compound, symmetry, experiment, method, result
trigonal Li3LuAs2, #164, -, r2SCAN meta-GGA, density 5.695 g/cm³; mean distance to the nearest neighbour 2.594 Å; lattice constant a 4.177 Å; lattice constant c 6.671 Å; mean distance from the Lu site to its 14 nearest neighbours 3.166 Å
A-type Y2O3, -, "Y2O3 (Ia-3): Poisson's ratio 0.31 (ceramic), longitudinal speed of sound 6.876 km/s (polycrystal, 99.99% dense, ultrasonic pulse-echo), transverse speed of sound 3.712 km/s (polycrystal, 99.7% dense, ultrasonic); Y2O3 (cubic, Ia-3): Debye temperature 465 K (single crystal)", DFT (PBEsol), elastic constant C33 182.4 GPa; elastic constant C44 87.57 GPa; Poisson's ratio (Hill average) 0.347; longitudinal speed of sound in a polycrystal 6.234 km/s; transverse speed of sound in a polycrystal 3.014 km/s; elastic Debye temperature 426.2 K
rhombohedral Nb3V3RhGa, #146, -, PET-OMat-S (machine-learned potential), volume 15.6 Å³ per atom
monoclinic BaSrLaBiO6, #8, -, G0W0+BSE, reflectance at 589 nm 12.79 %; refractive index at 589 nm 2.114